Calculated properties

Within r²SCAN, TiNb2Mo3 (space group Cmmm) is found to have a lattice parameter a of 4.521 angstrom, a b of 13.58 angstrom, a lattice constant c of 3.200 angstrom, a density ρ of 8.815 g/cm3, an average distance from each atom to its closest neighbor of 2.760 angstrom and a min. Mo–1NN distance of 2.750 angstrom.
Within HSE06+D3, C20Br14N4 (space group P-1) (at 3 GPa) is found to have a lattice parameter a of 8.229 angstrom, a b of 8.318 angstrom, a lattice constant c of 10.92 angstrom, a density ρ of 3.658 g/cm3 and an average distance from each atom to its closest neighbor of 1.544 angstrom.
ordered In$_{0.4}$Ga$_{0.6}$P (space group #8) (+2.4% uniaxial strain along [010]) was studied in HSE, where its lattice parameter a equals 13.15 angstrom, its b equals 4.069 angstrom, its lattice constant c equals 9.733 angstrom, its density ρ equals 4.360 g/cm3, its average distance from each atom to its closest neighbor equals 2.406 angstrom and its min. P–1NN distance equals 2.359 angstrom.
Within r²SCAN, MoBaSe$_{3}$ (space group #194) (at 3 GPa) is found to have a lattice parameter a of 6.945 angstrom, a lattice constant c of 5.948 angstrom, a density ρ of 6.286 g/cm3, an average distance from each atom to its closest neighbor of 2.739 angstrom, a min. Se–1NN distance of 2.556 angstrom and a longest center-to-vertex distance in the Se coordination polyhedron of 2.556 angstrom.
Within r²SCAN, AgPt$_{6}$Hf (space group #65) (P4/mmm order) is found to have a lattice parameter a of 5.639 angstrom, a b of 5.655 angstrom, a lattice constant c of 7.959 angstrom, a density ρ of 19.07 g/cm3 and an average distance from each atom to its closest neighbor of 2.802 angstrom.
Ni$_{3}$MnSc$_{2}$ (space group #65) (-0.8% uniaxial strain along [001]) was studied in GGA-PBEsol, where its lattice parameter a equals 4.159 angstrom, its b equals 12.71 angstrom, its lattice constant c equals 3.162 angstrom, its density ρ equals 6.377 g/cm3, its average distance from each atom to its closest neighbor equals 2.556 angstrom and its min. Ni–1NN distance equals 2.509 angstrom.
MgZnSe2 (space group P3m1) (+4.5% uniaxial strain along [0001]) was studied in r²SCAN, where its lattice parameter a equals 4.053 angstrom, its lattice constant c equals 21.07 angstrom, its density ρ equals 4.116 g/cm3, its average distance from each atom to its closest neighbor equals 2.515 angstrom, its min. Mg–1NN distance equals 2.545 angstrom and its longest center-to-vertex distance in the Mg coordination polyhedron equals 2.645 angstrom.
K3Ba6Bi2SbO3 (space group C2/m) was studied in HSE, where its lattice parameter a equals 13.10 angstrom, its b equals 7.656 angstrom, its lattice constant c equals 9.320 angstrom, its density ρ equals 5.434 g/cm3, its average distance from each atom to its closest neighbor equals 2.901 angstrom and its lattice angle β of the conventional cell equals 91.03 degrees.
Ag$_{2}$Pd$_{5}$As (space group #139) (-1.5% biaxial strain in the (110) plane) was studied in r²SCAN, where its lattice parameter a equals 4.237 angstrom, its lattice constant c equals 13.91 angstrom, its density ρ equals 10.96 g/cm3, its average distance from each atom to its closest neighbor equals 2.695 angstrom, its min. As–1NN distance equals 2.655 angstrom and its longest center-to-vertex distance in the As coordination polyhedron equals 3.059 angstrom.
Within r²SCAN, Ni$_{3}$Pt$_{2}$B$_{2}$ (space group #12) (at 3 GPa) is found to have a lattice parameter a of 7.993 angstrom, a b of 3.016 angstrom, a lattice constant c of 6.513 angstrom, a density ρ of 13.46 g/cm3, an average distance from each atom to its closest neighbor of 2.091 angstrom and a min. Pt–1NN distance of 2.216 angstrom.
Within HSE06+D3, C$_{3}$H$_{12}$GaN (space group #160) (at 6 GPa) is found to have a lattice parameter a of 8.344 angstrom, a lattice constant c of 5.999 angstrom, a density ρ of 1.816 g/cm3, an average distance from each atom to its closest neighbor of 1.215 angstrom, a min. H–1NN distance of 1.087 angstrom and a longest center-to-vertex distance in the H coordination polyhedron of 1.538 angstrom. As measured, C3H12GaN (R3m) at ambient pressure has a = 9.297, c = 6.665 Å (150 K, diffraction).
Ag7Al (space group I4/mmm) was studied in r²SCAN, where its lattice parameter a equals 4.085 angstrom, its lattice constant c equals 16.28 angstrom, its density ρ equals 9.560 g/cm3 and its average distance from each atom to its closest neighbor equals 2.860 angstrom.
Within r²SCAN, In$_{5}$CoY (space group #123) (+2.4% uniaxial strain along [001]) is found to have a lattice parameter a of 4.522 angstrom, a lattice constant c of 7.633 angstrom, a density ρ of 7.682 g/cm3, an average distance from each atom to its closest neighbor of 2.834 angstrom, a min. Y–1NN distance of 3.197 angstrom and a longest center-to-vertex distance in the Y coordination polyhedron of 3.269 angstrom. Experiment gives unstrained In5CoY (P4/mmm) a = 4.551, c = 7.433 Å.
CdAlZn$_{6}$Ca$_{8}$ (space group #65) was studied in r²SCAN (remark: doubtful: the k-mesh, or the interpolation on it, may be too coarse), where its lattice parameter a equals 7.402 angstrom, its b equals 14.79 angstrom and its lattice constant c equals 7.328 angstrom.
Ni$_{3}$Pt$_{4}$Co (space group #139) (at 3 GPa) was studied in GGA-PBEsol, where its lattice parameter a equals 3.771 angstrom, its lattice constant c equals 14.31 angstrom, its density ρ equals 16.57 g/cm3, its average distance from each atom to its closest neighbor equals 2.594 angstrom, its min. Pt–1NN distance equals 2.593 angstrom and its longest center-to-vertex distance in the Pt coordination polyhedron equals 2.667 angstrom.
Within r²SCAN, ordered Ta$_{0.5}$Nb$_{0.5}$Co$_{2}$Mo (space group #115) (+0.5% biaxial strain in the (001) plane) is found to have a lattice parameter a of 4.248 angstrom, a lattice constant c of 5.931 angstrom, a density ρ of 10.88 g/cm3, an average distance from each atom to its closest neighbor of 2.583 angstrom, a min. Ta–1NN distance of 2.585 angstrom and a longest center-to-vertex distance in the Ta coordination polyhedron of 2.600 angstrom.